DFT results

Task: estimate the r2SCAN meta-GGA result for Sc2PSe in Pmmn (+1.5% biaxial strain in the (001) plane).
Answer: lattice constant a 3.854 Å, lattice constant b 5.446 Å, lattice constant c 7.633 Å, density 4.143 g/cm³, mean distance to the nearest neighbour 2.632 Å and shortest distance from P to its first shell of neighbours 2.586 Å

Q: What does HSE06+D3 give for Cl4H2Si2 in P21/c (at 3 GPa)?
A: The lattice constant a is 6.772 Å, the lattice constant b is 6.051 Å, the lattice constant c is 7.924 Å, the density is 2.126 g/cm³, the mean distance to the nearest neighbour is 1.749 Å and the shortest distance from Si to its first shell of neighbours is 1.465 Å.

Q: What does r2SCAN meta-GGA give for Zr3Ni4Ge4 in Immm (+1.2% biaxial strain in the (001) plane)?
A: The lattice constant a is 3.965 Å, the lattice constant b is 6.578 Å, the lattice constant c is 12.84 Å, the density is 7.923 g/cm³, the mean distance to the nearest neighbour is 2.501 Å and the shortest distance from Ge to its first shell of neighbours is 2.384 Å.

Q: What does r2SCAN meta-GGA give for CaCoP2Rh in I-4m2 (at 12 GPa)?
A: The lattice constant a is 3.858 Å, the lattice constant c is 9.300 Å, the density is 6.330 g/cm³, the mean distance to the nearest neighbour is 2.392 Å, the shortest distance from Co to its first shell of neighbours is 2.277 Å and the longest distance from Co to its first shell of neighbours is 2.277 Å.

Q: What does r2SCAN meta-GGA give for Ba2F2IrRhSb2 in P-4m2?
A: The lattice constant a is 4.405 Å, the lattice constant c is 9.403 Å, the density is 7.747 g/cm³ and the mean distance to the nearest neighbour is 2.630 Å.

Task: estimate the HSE06 hybrid DFT result for Pb5S2Se2Te in C2/m.
Answer: lattice constant a 13.74 Å, lattice constant b 6.204 Å, lattice constant c 9.717 Å, density 7.842 g/cm³, mean distance to the nearest neighbour 2.974 Å and β of the conventional cell 134.9 °

Task: estimate the DFT (PBEsol) result for Pd3V in Fmmm.
Answer: lattice constant a 5.392 Å, lattice constant b 5.398 Å, lattice constant c 7.717 Å, density 10.95 g/cm³, mean distance to the nearest neighbour 2.696 Å and shortest distance from V to its first shell of neighbours 2.696 Å

Task: estimate the r2SCAN meta-GGA result for Ag3TeSe4 in Cmmm (-0.5% uniaxial strain along [001]).
Answer: lattice constant a 7.954 Å, lattice constant b 7.890 Å, lattice constant c 5.613 Å, density 7.233 g/cm³, mean distance to the nearest neighbour 2.800 Å and shortest distance from Te to its first shell of neighbours 2.801 Å

Q: What does r2SCAN meta-GGA give for Au6InSb in Pmm2?
A: The lattice constant a is 4.950 Å, the lattice constant b is 5.980 Å, the lattice constant c is 5.112 Å, the density is 15.56 g/cm³, the mean distance to the nearest neighbour is 2.915 Å and the shortest distance from Sb to its first shell of neighbours is 2.900 Å.

Task: estimate the r2SCAN meta-GGA result for Ag2Ti3 in I4/mmm.
Answer: lattice constant a 3.193 Å, lattice constant c 16.61 Å, density 7.045 g/cm³ and mean distance to the nearest neighbour 2.789 Å

Task: estimate the r2SCAN meta-GGA result for CaLaAuSSe2 in Cmcm (at 4 GPa).
Answer: lattice constant a 4.054 Å, lattice constant b 13.10 Å, lattice constant c 10.58 Å, density 6.688 g/cm³, mean distance to the nearest neighbour 2.673 Å and shortest distance from Au to its first shell of neighbours 2.554 Å

Task: estimate the r2SCAN+D3(BJ) result for antimony selenoiodide (SbSeI) in Pnma (+2.25% biaxial strain in the (001) plane).
Answer: lattice constant a 9.035 Å, lattice constant b 4.232 Å, lattice constant c 10.32 Å, density 5.513 g/cm³, mean distance to the nearest neighbour 2.787 Å and shortest distance from Se to its first shell of neighbours 2.612 Å
In experiments on SbSeI (Pnma), a = 8.708, b = 4.131, c = 10.422 Å (on the paper's own axes). In experiments on unstrained SbSeI (Pnma), the density is 5.8 g/cm³ (single crystal).